Computed values

tetragonal Ag2CdSiTe4 in I-42m was studied in HSE06, where its mean atomic volume equals 31.7 Å^3/atom.
When NbSe2 (P-6m2) is measured, the volume is 21.56 Å³/atom (diffraction). Within r²SCAN+D3(BJ), monoclinic NbSe2 (niobium diselenide) in C2/m is found to have a mean atomic volume of 21.8 Å^3/atom.
orthorhombic HfZr2Pt3Ni3Zn3 in Imm2 was studied in HSE06, where its mean atomic volume equals 15.3 Å^3/atom.
cubic Li3SO4F in P-43m was studied in r²SCAN, where its mean atomic volume equals 10.1 Å^3/atom.
When TiGe2 (Fddd) is measured, the volume is 15.97 Å³/atom (diffraction). Within r²SCAN-L, hexagonal TiGe2 (titanium digermanide) in P6222 is found to have a mean atomic volume of 15.9 Å^3/atom.
Within SG4, chalcopyrite-type CuPN2 is found to have a mean atomic volume of 9.4 Å^3/atom.
trigonal BaSr7Au4 in P3m1 was studied in SevenNet-l3i5 (machine-learned potential), where its mean atomic volume equals 45.2 Å^3/atom.
orthorhombic Sc2ZrPd2Pt in Immm was studied in HSE06, where its mean atomic volume equals 18.7 Å^3/atom.
When ScVO4 (I41/amd) is measured, the volume is 11.72 Å³/atom (diffraction). Within OFR2, scheelite scandium vanadate is found to have a mean atomic volume of 10.3 Å^3/atom.
Within PBEsol, tetragonal Rh2PdSn in I4/mmm is found to have a mean atomic volume of 15.2 Å^3/atom.
Within MACE-MPA-0 (machine-learned potential), SnSi3GeO9 in C2 is found to have a mean atomic volume of 12.1 Å^3/atom.
Within r²SCAN, tetragonal LaIrSn3 in I4mm is found to have a mean atomic volume of 25.3 Å^3/atom.
Within r²SCAN, cubic Ba2FeSbO6 in Fm-3m (remark: not the ground state) is found to have a mean atomic volume of 13.3 Å^3/atom.
Within revTPSS, hexagonal Mg3HgO4 in P-6m2 is found to have a mean atomic volume of 13.2 Å^3/atom.
Within r²SCAN+SOC, tetragonal Nb3W2Al in P4/mmm is found to have a mean atomic volume of 16.9 Å^3/atom.
cubic TaTi3C4 in Pm-3m was studied in r²SCAN, where its mean atomic volume equals 10.4 Å^3/atom.
hexagonal Pd2Ge was studied in PBEsol, where its mean atomic volume equals 14.7 Å^3/atom.
Within SOGGA, orthorhombic Ga4NAs3 in Pmm2 is found to have a mean atomic volume of 19.1 Å^3/atom.
tetragonal BeGaAlTe4 in I-4 (biaxially strained by +1.6% in the (001) plane) was studied in PET-MAD-S 1.6+D3(BJ) (machine-learned potential), where its mean atomic volume equals 28.8 Å^3/atom.
Within MACE-MPA-0 (machine-learned potential), hexagonal ZrMoSi in P-62m is found to have a mean atomic volume of 16.8 Å^3/atom.
Within r²SCAN, orthorhombic Mo6B3C in Amm2 (biaxially strained by -1.5% in the (001) plane) is found to have a mean atomic volume of 11.1 Å^3/atom.
Within PET-MAD-S 1.6 (machine-learned potential), tetragonal Sr2PdZnN in P4/mmm is found to have a mean atomic volume of 21.6 Å^3/atom.
Within PBEsol, orthorhombic SrIr2Ge2 in Fmmm is found to have a mean atomic volume of 18.6 Å^3/atom.
monoclinic PbTaNbO6 in Cm was studied in r²SCAN+rVV10, where its mean atomic volume equals 14.7 Å^3/atom.
Within r²SCAN, orthorhombic In4N2AsSb in Pmm2 is found to have a mean atomic volume of 22.6 Å^3/atom.
triclinic SnPb3Cl4I4 in P1 was studied in rVV10 (remark: doubtful: it relaxed to a cell whose proportions differ from the given one's by over 8%), where its mean atomic volume equals 35.7 Å^3/atom.
P8SeS3 in Cm was studied in PET-MAD-S 1.6+D3(BJ) (machine-learned potential), where its mean atomic volume equals 19.7 Å^3/atom.
InAu2AsS4 in P1 was studied in PET-OMat-S+D3(BJ) (machine-learned potential), where its mean atomic volume equals 23.7 Å^3/atom.
Within SevenNet-0 (machine-learned potential), BaGa2Sn3 in P6/mmm is found to have a mean atomic volume of 29.0 Å^3/atom.
Within HSE12s, TaNbV4 in F-43m is found to have a mean atomic volume of 14.7 Å^3/atom.
Within r²SCAN, rhombohedral Ga3Al2N4Sb in R3m is found to have a mean atomic volume of 14.2 Å^3/atom.
As measured, Na3AlP2 (Ibam) has a volume of 22.63 Å³/atom (diffraction). Within r²SCAN, Na3AlP2 in Ibam is found to have a mean atomic volume of 22.3 Å^3/atom.